Computed values

formula & space group & system & observed & functional & remark & result \\
\hline
RbBeSb & P-6m2 & - & - & DFT (r2SCAN) & - & net magnetization 0.0 μB/atom \\
hexagonal rubidium lithium iron oxide RbLiFe2O4 & No. 182 & - & - & r2SCAN+U & - & V/N 16 Å³ per atom \\
trigonal zinc tin selenide Zn3SnSe5 & No. 156 & - & - & r2SCAN+rVV10 & - & V/N 24 Å³ per atom \\
K8Sr2W4ReO20(AsO4) & P1 & no spin & - & hybrid DFT (HSE06) & - & calculated energy gap 3.9 eV \\
monoclinic Te2Se4 & No. 12 & - & - & r2SCAN+rVV10 & - & rigidity modulus 5 GPa; elastic modulus 14 GPa \\
monoclinic Fr3KPt2BiSb3 & No. 6 & - & - & r2SCAN+rVV10 & - & V/N 39 Å³ per atom \\
DyNiPtO4 & P21/c & - & - & r2SCAN+U & 4f levels left out & calculated energy gap 0.0 eV \\
cubic vanadium chromium germanide VCrGe2 & No. 225 & - & - & DFT (r2SCAN) & - & V/N 15 Å³ per atom \\
triclinic Zn2MoSiN4 & No. 1 & - & - & DFT (r2SCAN) & - & V/N 11 Å³ per atom \\
orthorhombic lithium mercury tin selenide Li2HgSnSe4 & No. 31 & light: lamp, lifetime: 1, gap: HSE06, bands: semilocal & - & AMSET (on r2SCAN's bands) & - & μ_n in the cell 105.3 cm²/(V s); hole mobility μ_p in the solar cell 8.2 cm²/(V s) \\
orthorhombic TiNiSi & Pnma & double counting: fixed, bands: r2scan, kelvin: 600 & - & r2SCAN+DMFT at 600 K with a fixed double counting, paramagnetic & - & paramagnetic DMFT band gap 0.0 eV; largest persistent on-site moment along one axis in the paramagnetic DMFT solution 0.08 μB; largest equal-time local moment ⟨m_z²⟩^(1/2) from dynamical mean-field theory (DMFT) 1.60 μB \\
orthorhombic MgB6H5 & No. 74 & - & - & DFT (r2SCAN) & - & crystallographic density D_x 0.63 g/cc; energy relative to competing phases 54 meV atom⁻¹; cohesive energy per atom 4.42 eV per atom \\
tetragonal tungsten digermanide & No. 139 & - & - & DFT (r2SCAN) & - & V/N 15 Å³ per atom \\
triclinic yttrium silicide YSi5 & No. 2 & - & - & DFT (r2SCAN) & - & crystallographic density D_x 3.08 g/cc; energy relative to competing phases 48 meV atom⁻¹; cohesive energy per atom 4.85 eV per atom; total DOS at the Fermi energy 0.18 per eV per atom \\
monoclinic Ta(BF4)F4 & No. 12 & - & - & r2SCAN+rVV10 & - & V/N 14 Å³ per atom \\
tetragonal zinc manganese tin nitride ZnMnSn2N4 & No. 82 & - & - & r2SCAN+rVV10 & - & V/N 14 Å³ per atom \\
cuprostibite (dicopper antimonide) & - & - & formation enthalpy -12 kJ/mol, or -0.04 eV/atom (thermochemical compilation) & r2SCAN+rVV10 & - & formation energy per atom 0.0 eV per atom \\
KAl2SbO6 & C2/m & - & - & DFT (r2SCAN) & - & calculated E_g (direct) 0.37 eV \\
monoclinic strontium scandium ruthenium oxide Sr2ScRuO6 & No. 14 & - & - & DFT (r2SCAN) & - & bulk modulus K 166 GPa \\
monoclinic Be3(BO3)(CO3)(OH) & No. 4 & - & - & hybrid DFT (HSE06) & - & calculated energy gap 7.4 eV \\
monoclinic Hg3(BH4)2Te2 & No. 5 & - & - & r2SCANh & - & calculated energy gap 3.4 eV \\
triclinic barium platinum oxide BaPt2O5 & No. 2 & - & - & DFT (r2SCAN) & - & calculated energy gap 0.9 eV \\
rutile molybdenum dioxide & - & - & - & r2SCAN+U & - & highest magnetic moment on any atom 1.24 μB; μ_0M_s 0.67 T; modulus of the electron spin polarization P(E_F) 100 %; energy advantage of parallel spin alignment over the best alternative arrangement 95.5 meV per magnetic atom \\
trigonal palladium telluride PdTe4 & No. 164 & treated as non-magnetic & - & r2SCAN+rVV10 & - & formation energy per atom -0.2 eV per atom \\